- Magnéli phase Ti9O17, +1% equibiaxial strain in (010): DFT (PBEsol) computed band gap 0.00 eV
- CrMnAs2 (Pmn21), -0.5% equibiaxial strain in (100): HSE06 hybrid DFT (remark: doubtful: it relaxed to a cell whose proportions differ from the given one's by over 8%) density of states N(E) averaged over approximately E_F ± 0.2 eV 0.242 states/eV per atom, spin polarization near E_F 88.17 %, largest local spin magnetic moment μ_spin 4.152 μB, E(ε) − E(0) 0.333 meV atom⁻¹, mean in-plane stress σ_∥ (positive = tensile) -0.642 GPa
- Sr2AgO2I (R-3m): DFT (PBEsol) a 4.045 Å, cell length c 30.75 Å, ρ_calc 5.054 g/cm³, mean nearest-neighbor separation 2.381 Å
- Cu2ZnZrSe4 (I-42m): r2SCAN meta-GGA mean atomic volume 23.1 Å³/atom
- thiourea (CH4N2S) phase VI, at p = 4 GPa: r²SCAN+D3(BJ)-ATM conduction-band effective mass 1.63 m_0
- In7N2PAs4 (Imm2), at p = 3 GPa: optPBE-vdW mean atomic volume 23.9 Å³/atom
- Y4PdAu2Zn (R-3m): r2SCAN meta-GGA elastic stiffness coefficient c33 137.8 GPa, elastic stiffness coefficient c44 34.28 GPa, ν_VRH 0.326, longitudinal sound velocity v_l (polycrystalline) 3.967 km s⁻¹, polycrystalline transverse sound velocity 2.017 km s⁻¹, Debye characteristic temperature from elastic data 238.2 K
- AuAg2Bi4 (C2/m): PET-OMAD-S (machine-learned potential) mean atomic volume 25.4 Å³/atom
- ordered Ga0.5Al0.5As (R3m): HSE06 hybrid DFT computed band gap 1.90 eV
- Ge3NbO8 (Cmmm), constrained to the Hf3NbO8 lattice: r2SCAN meta-GGA density of states N(E) averaged over approximately E_F ± 0.4 eV 0.163 states/eV per atom
- Mg3Se2Te (P3m1): DFT (PBEsol) mean atomic volume 28.4 Å³/atom
- Al4SnSiTe2 (I-4), -1% biaxial strain in the (001) plane: PET-OMAD-S+D3(BJ) (machine-learned potential) E(ε) − E(0) 1.267 meV atom⁻¹, mean in-plane stress σ_∥ (positive = tensile) -0.751 GPa
- simple cubic BaBiO3, at p = 4 GPa: mBEEF mean atomic volume 16.3 Å³/atom [observed: BaBiO3 (C2/m) at ambient pressure: volume 16.51 Å³/atom (diffraction)]
- V2Se3 (C2/m), +1.6% strain along [010], no Poisson relaxation: r²SCAN+D3(BJ) mean nearest-neighbor separation 2.460 Å, shortest Se–neighbor distance in the first coordination shell 2.429 Å, d_max from Se to its first coordination shell 2.568 Å
- NiMo5 (Cmmm): r2SCAN meta-GGA ρ_calc 9.959 g/cm³, mean nearest-neighbor separation 2.664 Å, a 4.453 Å, b lattice parameter 9.195 Å, cell length c 4.385 Å, average nearest-neighbor distance at the 8-coordinate Ni site 2.700 Å
- Ta4Re (I4/m): r2SCAN meta-GGA mean atomic volume 17.3 Å³/atom
- K4CdCl6 (R-3c), +1.5% equibiaxial strain in (0001): r2SCAN meta-GGA E(ε) − E(0) 1.057 meV atom⁻¹, mean in-plane stress σ_∥ (positive = tensile) 0.530 GPa
- TaMnGa (I4mm): AM05+SOC magnetization M 0.18 μB per atom
- Ti3MoCo2 (P-3m1): PET-OMat-S (machine-learned potential) Voigt–Reuss–Hill shear modulus 72.08 GPa, Young's modulus (Voigt–Reuss–Hill average) 189.5 GPa, elastic stiffness coefficient c11 260.0 GPa, elastic stiffness coefficient c12 119.6 GPa, elastic stiffness coefficient c13 130.5 GPa, elastic stiffness coefficient c33 251.3 GPa
- Pb4HgTe5 (I4/mmm), -2% equibiaxial strain in (001): GFN1-xTB (tight binding) E(ε) − E(0) 21.62 meV atom⁻¹, mean in-plane stress σ_∥ (positive = tensile) -6.087 GPa
- HfRh2P2 (P-3m1): PET-OMat-S (machine-learned potential) mean atomic volume 15.7 Å³/atom
- ferroelectric orthorhombic ZrO2, -1.5% equibiaxial strain in (010): DFT (PBEsol) directionally averaged hole effective mass (harmonic mean) 1.862 m_0, E(ε) − E(0) 6.548 meV atom⁻¹, mean in-plane stress σ_∥ (positive = tensile) -5.928 GPa
- ZrCo2P2 (P-3m1): MACE-MPA-0 (machine-learned potential) lowest zone-centre optic mode frequency (negative when imaginary) 147.8 1/cm
- SnSi5 (Fmm2): HSE06 hybrid DFT computed lowest direct bandgap 0.691 eV
- Nb3W4Mo (P4/mmm), ε_[110] = -1%, uniaxial: r2SCAN meta-GGA spectral reflectance at 589 nm 57.02 %, n at 589 nm 3.294, absorption index k at 589 nm 3.495, n at 193 nm 1.068, absorption index k at 193 nm 3.362
- SrIrNi (Imma): HSE06 hybrid DFT density of states N(E) averaged over approximately E_F ± 0.2 eV 0.452 states/eV per atom
- Ta3AgAu2Zn6 (Cmmm): HSE06 hybrid DFT density of states N(E) averaged over approximately E_F ± 0.4 eV 0.307 states/eV per atom, Voigt–Reuss–Hill shear modulus 51.48 GPa, Young's modulus (Voigt–Reuss–Hill average) 137.2 GPa, ν_VRH 0.332, longitudinal sound velocity v_l (polycrystalline) 4.057 km s⁻¹, polycrystalline transverse sound velocity 2.033 km s⁻¹
- C14H9I (Pnma), at p = 6 GPa: HSE06+D3(BJ) (remark: doubtful: the cell isn't fully relaxed) computed band gap 2.86 eV
- Na3OsS4 (I4/mmm): r2SCAN meta-GGA computed band gap 0.00 eV
- SrSe2 (Pnma): DFT-LDA (remark: doubtful: the k-mesh, or the interpolation on it, may be too coarse) density of states N(E) averaged over approximately E_F ± 0.4 eV 0.057 states/eV per atom
- Hg3WN4 (I-42m), ε_[001] = +2%, uniaxial: MACE-MPA-0 (machine-learned potential) mean atomic volume 16.6 Å³/atom
- Ca3CrN3 (Cmcm), constrained to the Ca3TiN3 lattice: r2SCAN meta-GGA magnetization M 0.14 μB per atom